1. L10 MnPd (211) (space group P4/mmm): DFT-r2SCAN WF 4.2 eV
2. Pb23TiSn8Te32 (space group Cm): r²SCAN+rVV10 G 24 GPa, elastic modulus 60 GPa
3. Bi10Mo3O24 (space group C2): G0W0 with spin-orbit coupling theoretical electronic band gap 4.1 eV
4. LuTe3 (space group Cmcm): optB86b-vdW ΔE_f -0.8 eV atom⁻¹
5. CuP2 (space group P21/c), no spin: DFT-r2SCAN theoretical electronic band gap 1.0 eV; vs lab value: CuP2 (P21/c): band gap = 1.55 eV (optical absorption edge at room temperature)
6. Th2Al3Si (space group Pmm2): DFT-r2SCAN G 58 GPa, elastic modulus 146 GPa
7. Hf5N4 (10-17) (space group R-3m): DFT-r2SCAN WF 2.7 eV
8. VCr2C2 (space group Cmcm): DFT-r2SCAN ΔE_f -0.2 eV atom⁻¹
9. InGa2N3 (space group Cmc2_1): r²SCAN+rVV10 mass per unit volume 6.55 g cm⁻³, energy above the lowest-energy combination of other phases 10 meV atom⁻¹, cohesive energy (E_coh) 4.37 eV atom⁻¹
10. La2InN (space group Cmcm): DFT-r2SCAN G 32 GPa, elastic modulus 84 GPa
11. Ge2As2Se5 (space group P-3m1), O interstitial defect: r²SCAN+rVV10, against HSE06's band edges energy of the defect's acceptor level (E_VBM = 0) 0.09 eV, distance of the deepest charge transition level from the closer band edge 0.09 eV
12. Sb4As2Se3 (space group C2/m): r²SCAN+rVV10 mass per unit volume 5.83 g cm⁻³, energy above the lowest-energy combination of other phases 76 meV atom⁻¹, cohesive energy (E_coh) 2.91 eV atom⁻¹, density of states at the Fermi level 0.04 per eV per atom
13. Mg6VO8 (space group Fm-3m): r²SCAN+U average volume per atom 10 Å³ per atom
14. Y3MgZn4 (110) (space group P4/mmm): DFT-r2SCAN (remark: on (110), O next to Y, H to Y and Zn) dissociation barrier of adsorbed H2O (r2SCAN) 0.18 eV, r2SCAN transition-state energy for H2O dissociation -0.773 eV, r2SCAN final-state (FS) energy of H2O split into neighbouring adsorbates -2.43 eV
15. Fe3Ga4Si (100) (space group P-1): DFT-r2SCAN WF 4.4 eV
16. HfTi3N (11-1) (space group C2/m): DFT-r2SCAN WF 4.2 eV
17. fcc Pb (100): r²SCAN+rVV10 WF 4.0 eV; vs lab value: work function = 4.01 eV ((100) face)
18. TmIr (space group Pm-3m), (110) surface: DFT-r2SCAN surface energy 1.7 J m-2
19. Ag18CoN6Se5O18 (10-1) (space group P3): DFT-r2SCAN surface energy 0.5 J m-2
20. Fe5Ir7 (201) (space group Cmmm): DFT-r2SCAN (remark: on (201), O next to Fe, H to Ir) dissociation barrier of adsorbed H2O (r2SCAN) 0.62 eV, r²SCAN barrier height E_b for dissociative chemisorption of gaseous H2O 0.11 eV, r2SCAN transition-state energy for H2O dissociation 0.113 eV
21. Sr3PbO4 (space group Pm-3m): DFT-r2SCAN net spin moment 0.0 Bohr magnetons per atom
22. Au7Zn (space group Fm-3m): DFT-r2SCAN G 16 GPa, elastic modulus 45 GPa
23. CuGeO3 (space group P-1): r²SCAN+U+rVV10 G 84 GPa, elastic modulus 219 GPa
24. Y6CuBi2 (space group P-62m), no spin: DFT-r2SCAN mass per unit volume 6.59 g cm⁻³, cohesive energy (E_coh) 4.22 eV atom⁻¹, density of states at the Fermi level 1.687 per eV per atom